Computed values

WC-type vanadium nitride was studied in r²SCAN, where its ΔHf equals -1.35 eV per atom. Experiment gives VN (Fm-3m) a formation enthalpy of -217.9 kJ/mol, or -1.129 eV/atom (298 K, Kubaschewski thermochemical tables).

Sc2B2O (space group R-3m) was studied in r²SCAN, where its ΔHf equals -1.87 eV per atom.

Within r²SCAN, Ta2V3Ge (space group P63/mmc) is found to have a ΔHf of -0.29 eV per atom.

Ti4GeC5 (space group P3m1) was studied in r²SCAN, where its ΔHf equals -0.48 eV per atom.

Within r²SCAN+rVV10, Tl3Cd8In2Te5F11 (space group P-4m2) is found to have a ΔHf of -1.57 eV per atom.

Within r²SCAN, Sn2Nb2O7 (space group C2/m) is found to have a ΔHf of -2.27 eV per atom.

Ta2Mn (space group I4/mcm) was studied in r²SCAN, where its ΔHf equals 0.06 eV per atom.

Ca4Ag4Bi2O9 (space group P-3) (ISPIN = 1) was studied in r²SCAN, where its ΔHf equals -1.69 eV per atom.

Within r²SCAN, Ti5Re2B6 (space group Cmmm) is found to have a ΔHf of -0.92 eV per atom.

Within r²SCAN, HfGe (space group Cmcm) is found to have a ΔHf of -0.68 eV per atom.

Within r²SCAN, W6RuC7 (space group P6_3/mmc) is found to have a ΔHf of -0.06 eV per atom.

Within r²SCAN, CsRb2LuNb2O8 (space group P-3m1) is found to have a ΔHf of -2.84 eV per atom.

Ta8Ge (space group I4/mmm) was studied in r²SCAN, where its ΔHf equals -0.07 eV per atom.

Within r²SCAN, TaRu2Be (space group Fm-3m) is found to have a ΔHf of -0.41 eV per atom.

Within r²SCAN, tungsten carbide (WC) (space group R3m) is found to have a ΔHf of -0.07 eV per atom. Experimentally, WC (P-6m2) has a formation enthalpy of -40.1 kJ/mol (at 298 K, by combustion calorimetry).

YRu4Si2 (space group P4_2/mnm) was studied in r²SCAN, where its ΔHf equals -0.64 eV per atom.

Within r²SCAN, HfTa3N6 (space group P2_1/m) is found to have a ΔHf of -1.38 eV per atom.

LiPaN2 (space group P2/m) was studied in r²SCAN, where its ΔHf equals -1.46 eV per atom.

Within r²SCAN, Sc3ZrO (space group Pm-3m) (ISPIN = 1) is found to have a ΔHf of -1.16 eV per atom.

Within GGA-PBEsol, Ca2PbHfO6 (space group P2_1/m) is found to have a ΔHf of -2.62 eV per atom.

W2Co3Ge (space group P6_3/mmc) was studied in r²SCAN, where its ΔHf equals 0.04 eV per atom.

Within r²SCAN, Al31SiO48 (space group R3) is found to have a ΔHf of -3.23 eV per atom.

PbGe7O16 (space group Cmmm) was studied in r²SCAN, where its ΔHf equals -1.67 eV per atom.

Sc5Ni2Bi (space group P4/mmm) was studied in r²SCAN+rVV10, where its ΔHf equals -0.44 eV per atom.